{"compound": "Hf2Sn2S7Se", "space_group": "Cm", "method": "DFT-PBEsol", "volume [Å³/atom]": 23.1}
{"compound": "cubic tin(IV) oxide", "space_group": "Fd-3m", "method": "MACE-MPA-0 (machine-learned potential)", "volume [Å³/atom]": 30.0, "measured": "SnO2 (P42/mnm): volume = 11.91 Å³/atom (diffraction)"}
{"compound": "Ti2CS2", "space_group": "I4/mmm", "system": "at 2 GPa", "method": "DFT (LDA)", "volume [Å³/atom]": 15.5}
{"compound": "cubic zirconium(III) nitride", "method": "DFT-PBE", "volume [Å³/atom]": 12.1, "measured": "volume = 11.99 Å³/atom (diffraction)"}
{"compound": "monoclinic Zr2TiSnS8", "space_group": "C2/m", "method": "DFT (LDA)", "volume [Å³/atom]": 21.1}
{"compound": "trigonal AgCuCl2", "space_group": "P3m1", "method": "DFT-PBE", "volume [Å³/atom]": 23.3}
{"compound": "tetragonal ScLiZr2O6", "space_group": "I-42m", "method": "SevenNet-l3i5 (machine-learned potential)", "volume [Å³/atom]": 12.9}
{"compound": "monoclinic Bi4N3F3", "space_group": "C2/m", "method": "DFT-PBEsol", "volume [Å³/atom]": 16.7}
{"compound": "trigonal CdZnO2", "space_group": "P3m1", "system": "+4.5% isotropic strain within the (0001) plane", "method": "DFT (r2SCAN)", "volume [Å³/atom]": 14.5}
{"compound": "CuAu-ordered Ga2PAs", "space_group": "P-4m2", "system": "+0.5% biaxial strain in the (001) plane", "method": "GFN1-xTB (tight binding)", "volume [Å³/atom]": 23.3}
{"compound": "beta-trimagnesium diarsenide", "space_group": "P-3m1", "method": "PET-OMAD-S (machine-learned potential)", "volume [Å³/atom]": 21.0, "measured": "Mg3As2 (Pn-3m): volume = 22.70 Å³/atom (diffraction)"}
{"compound": "monoclinic MgZn3O4", "space_group": "Cm", "system": "under uniaxial strain of +3% in the [001] direction", "method": "rigid-ion Morse (force field)", "volume [Å³/atom]": 11.8}
{"compound": "TiO2", "space_group": "P6222", "method": "AM05", "volume [Å³/atom]": 19.8, "measured": "TiO2 (P42/mnm): volume = 10.41 Å³/atom (diffraction)"}
{"compound": "monoclinic HfZr2MoC2N2", "space_group": "Cm", "system": "+0.75% isotropic strain within the (001) plane", "method": "DFT-PBEsol", "volume [Å³/atom]": 12.2}
{"compound": "Nd2CuS4", "space_group": "I4/mmm", "method": "SevenNet-0 (machine-learned potential)", "volume [Å³/atom]": 21.3}
{"compound": "monoclinic silver diphosphide", "space_group": "P21/c", "system": "+2% isotropic strain within the (001) plane", "method": "DFT-PBEsol", "volume [Å³/atom]": 18.6, "measured": "unstrained AgP2 (P21/c): volume = 18.76 Å³/atom (diffraction)"}